compound	space group	theory	result	measured
ordered Ga₀.₅Al₀.₅N	R3m	PBEsol	polycrystalline shear wave velocity 4.859 km s⁻¹; θ_D^el 724.8 K	-
rhombohedral LaOF	R-3m	PBEsol	V/N 15.5 Å³ per atom	volume 15.96 Å³/atom (diffraction)